DFT results

crystal; space group; case; functional; remark; result; measured
HfNi6Sn; P-6m2, hexagonal; -; DFT (r2SCAN); -; "lattice parameter a 5.239 Å; unit-cell edge length c 4.223 Å; ρ_calc 10.74 g/cm³; ⟨d_NN⟩ 2.518 Å"; -
ScBi2AsSe4Te2; Cm, monoclinic; -; PET-OMAD-S+D3(BJ) (machine-learned potential); -; formation enthalpy -0.5 eV/atom; -
PdAl; R-3m, rhombohedral; -; DFT (r2SCAN); -; "electronic density of states near the Fermi level (within about 0.4 eV) 0.307 states/eV per atom; Voigt–Reuss–Hill shear modulus 53.67 GPa; isotropic Young's modulus in the Voigt–Reuss–Hill (VRH) scheme 145.9 GPa; elastic stiffness coefficient c11 266.8 GPa; elastic stiffness coefficient c12 131.6 GPa; elastic stiffness coefficient c13 116.3 GPa"; -
Lu4N2O3; C2/m, monoclinic; -; hybrid DFT (HSE06); -; computed band-gap energy 3.1 eV; -
LiCaAs; P4/nmm, tetragonal; -; DFT-PBEsol; doubtful; hole effective mass (harmonic mean over directions) 2.346 m₀; -
ReAl5; Amm2, orthorhombic; -; PET-OMat-S (machine-learned potential); -; volume 15 Å³/atom; -
Nb2Ti2CN3; P2/m, monoclinic; constrained to the Nb2Mo2CN3 lattice; revTPSS; -; computed band-gap energy 0.0 eV; -
Zr2Ir3In2; R-3m, rhombohedral; -; hybrid DFT (HSE06); -; formation enthalpy -0.8 eV/atom; -
Ta2O5; C2/m, monoclinic; (100) plane strained biaxially by -1%; AM05; -; "strain energy per atom 1.570 meV per atom; average of the two in-plane principal stresses (tension taken as positive) -1.400 GPa"; -
Cu3AgCl4; I-42m, tetragonal; (001) biaxial strain, ε_∥ = +1.6%, ε_⊥ = 0; DFT (LDA); -; "strain energy per atom 3.850 meV per atom; average of the two in-plane principal stresses (tension taken as positive) 1.914 GPa"; -
PtAu2Cu9; P-3m1, trigonal; -; hybrid DFT (HSE06); -; volume 13 Å³/atom; -
Cd5SSe4; R3m, rhombohedral; -; HISS; -; "computed smallest direct gap 1.938 eV; hole effective mass (harmonic mean over directions) 0.331 m₀"; -
Ta4ZrVN6; P-6, hexagonal; constrained to the Ta4NbVN6 lattice; r2SCAN+SOC; -; computed band-gap energy 0.0 eV; -
VCrPt4; Pmmm, orthorhombic; [010] axis strained uniaxially by -3%; DFT-PBEsol; -; wavenumber of the lowest-lying optical phonon at the Brillouin zone centre (negative if imaginary) 77.68 cm⁻¹; -
chalcopyrite-type ZnSiP2; -; [110] axis strained uniaxially by -1%; HSE12s; -; volume 19 Å³/atom; -
cubic perovskite SrFeO3; -; (110) plane strained biaxially by -1.5%; hybrid DFT (HSE06); without LO-TO splitting; highest optical phonon frequency at Γ 573 cm⁻¹; unstrained SrFeO3 (cubic perovskite, Pm-3m): highest zone-centre phonon 559 cm⁻¹ (300 K, far-infrared ellipsometry)
Rb2AgSb; Cmcm, orthorhombic; -; DFT-PBEsol; doubtful; ε(0) 12; -
Zr3GeO8; I-42m; +1.5% shear strain between [001] and [110]; HISS; -; computed smallest direct gap 6.847 eV; -
LiSr2AgO4; P4/mmm, tetragonal; -; TASK; doubtful; hole effective mass (harmonic mean over directions) 1.682 m₀; -
Sc3Ni2Ga; P4/mmm, tetragonal; -; DFT (r2SCAN); -; volume 17 Å³/atom; -
BaPbW2O6; Fm-3m; -; PET-OMAD-S (machine-learned potential); -; Debye temperature (elastic) 353.5 K; -
SiZr2TiO8; Cmm2, orthorhombic; -; B3PW91; -; computed smallest direct gap 4.135 eV; -
Ga7AlAs7Sb; R3m, rhombohedral; -; PET-MAD-S 1.6+D3(BJ) (machine-learned potential); -; "wavenumber of the lowest-lying optical phonon at the Brillouin zone centre (negative if imaginary) 29.45 cm⁻¹; orientation-averaged phonon thermal conductivity at 300 K 22.84 W m-1 K-1; 300 K lattice thermal conductivity (LTC) transverse to the c axis 27.02 W m-1 K-1; lattice thermal conductivity κ_L along c at 300 K 14.49 W m-1 K-1; average lattice thermal conductivity of the isotopically pure crystal at 300 K 23.26 W m-1 K-1"; -
YTiN; P4/nmm, tetragonal; -; r2SCAN+SOC; -; electronic density of states near the Fermi level (within about 0.2 eV) 0.677 states/eV per atom; -